With DFT-HSE06, we obtain for wurtz-stannite Ag2MnSnS4 a theoretical bandgap energy of 1.71 eV. Experimentally, Ag2MnSnS4 (monoclinic) has a band gap of 2.0 eV.
With r2SCAN+rVV10, we obtain for rhombohedral Mg3Sb2 (R-3c) a Pugh's ductility index (B/G) of 1.82, a longitudinal speed of sound of 4.23 km/s, a transverse acoustic velocity of 2.38 km/s, a mean sound speed of 2.65 km/s, a θ_Debye of 262 K and a minimum lattice thermal conductivity of 0.55 W/mK. In experiments on Mg3Sb2 (P-3m1), the longitudinal speed of sound is 3.794 km/s (polycrystal, resonant ultrasound spectroscopy), the transverse speed of sound is 1.984 km/s (polycrystal, resonant ultrasound spectroscopy) and the Debye temperature is 241 K (single crystal, calorimetric, T^3 term of low-temperature heat capacity).
Calculations on tetragonal VNi9In2 (P4/mmm) with DFT-r2SCAN yield a net magnetization of 0.06 Bohr magnetons per atom.
With r2SCAN+U, we obtain for VP4O12 (Pbcn) a shortest P–O distance of 1.45 Å and a shortest V–O distance of 1.84 Å.
Calculations on monoclinic PtCu2Au6 (C2/m) with DFT-r2SCAN yield a D(EF) of 0.31 per eV per atom.
Calculations on tetragonal Mg4Ag15Sn (P4/mmm) with DFT-r2SCAN yield a spectral extent of optical hyperbolicity of 0.00 eV and an average interband ε₂ between 800 and 2500 nm of 20.
With DFT-r2SCAN, we obtain for trigonal Y2Pd6Sn (P-3m1) an EFG Vzz (Y) of 1.82 ×10²¹ V/m², an EFG asymmetry (Y) of 0.00, an EFG Vzz (Pd) of -7.92 ×10²¹ V/m², an EFG asymmetry (Pd) of 0.39, a Pd NQCC (absolute value) of 126 MHz and a highest pure quadrupole resonance frequency of palladium of 36.8 MHz.
With DFT-r2SCAN, we obtain for orthorhombic Ho2S3 (Pnma) an average QTAIM charge of Ho of 1.96 e and an average QTAIM charge of S of -1.30 e.
Calculations on monoclinic AuZn2Sn (Cm) with DFT-r2SCAN yield an ε″ (interband, 3 eV) of 12 and an ε″ (interband, 5 eV) of 3.4.
Calculations on orthorhombic TiCuP (Pnma) with DFT-r2SCAN yield a D(EF) of 0.22 per eV per atom.
Calculations on tetragonal Cs4TeO5 (I4) with DFT-r2SCAN yield an effective mass of holes in the a–b plane of 49 m₀.
Calculations on rhombohedral Na2TlScI6 (R3) with r2SCAN+rVV10 yield an EFG Vzz (Tl) of 1.13 ×10²¹ V/m², an EFG asymmetry (Tl) of 0.00, an EFG Vzz (Sc) of -0.08 ×10²¹ V/m², an EFG asymmetry (Sc) of 0.00, a Sc NQCC (absolute value) of 0.425 MHz and a highest pure quadrupole resonance frequency of scandium of 0.091 MHz.
Calculations on tetragonal CaHfZn2 (P4/mmm) with DFT-r2SCAN yield an average volume per atom of 20.4 Å^3/atom.
With r2SCAN shifted to the HSE06 gap, we obtain for Dy3Si2O6Cl5 (C2/m) (remark: 4f levels left out) an optical absorption edge at 1 μm⁻¹ (direct transitions only) of 6.48 eV, a theoretical onset–gap separation (E_onset − E_gap) of 0.26 eV, an optical absorption edge at 10 μm⁻¹ (direct transitions only) of 6.80 eV, an α at 589 nm (direct transitions only) of 0.00 per μm and a photovoltaic efficiency limit of a 0.5 μm film from direct optical transitions of 0.0 %.
Calculations on UMn2 (Fd-3m) with DFT-r2SCAN yield an average QTAIM charge of U of 0.51 e and an average QTAIM charge of Mn of -0.25 e.
Calculations on C15 PuAl2 with DFT-r2SCAN yield a saturation magnetization of 1.12 T and a spin polarization at the Fermi level of 55 %.
With r2SCAN+U, we obtain for usovite-type Ba2CaCoFe2F14 a fully spin-polarised energy range at the top of the valence band of 0.78 eV and an opposite-spin CBM relative to the overall CBM of 1.82 eV.
With DFT-r2SCAN, we obtain for cubic MgRuRhSn (F-43m) a shear modulus of 98.2 GPa, a Young's modulus of elasticity of 248 GPa, a lateral contraction ratio ν of 0.26, a crystallographic density Dx of 9.32 g cm⁻³, a hydrostatic bulk modulus of 172 GPa and a universal anisotropic index of 0.06.
Calculations on monoclinic Hg3GeS2F6 (C2/m) with r2SCAN shifted to the HSE06 gap yield a n (λ = 589 nm, E at 28° to c) of 1.89, a refractive index along the b axis at 589 nm of 2.05 and a refractive index n at 43° from [100] (λ = 589 nm) of 2.17.
With DFT-HSE06, we obtain for monoclinic Li2Y2USe6 (C2/m) a theoretical direct band gap of 2.56 eV.
Calculations on tetragonal Na5CuO2S (P4/mmm) with DFT-r2SCAN yield a Pugh's ductility index (B/G) of 2.07, a longitudinal speed of sound of 5.32 km/s, a transverse acoustic velocity of 2.88 km/s, a mean sound speed of 3.22 km/s, a θ_Debye of 363 K and a minimum lattice thermal conductivity of 0.89 W/mK.
With DFT-HSE06, we obtain for tetragonal Cr2PaTiO8 (I-4m2) a largest absolute integrated magnetization in any Cr atomic sphere of 2.25 μB.
With DFT-r2SCAN, we obtain for Remeika phase Y3Co4Ge13 a crystallographic density Dx of 7.23 g cm⁻³.
Calculations on Cs5GeP3 (Pnma) with r2SCAN+rVV10 yield an average Bader volume of Cs of 37.1 Å³, an average Bader volume of Ge of 20.6 Å³ and an average Bader volume of P of 40.3 Å³.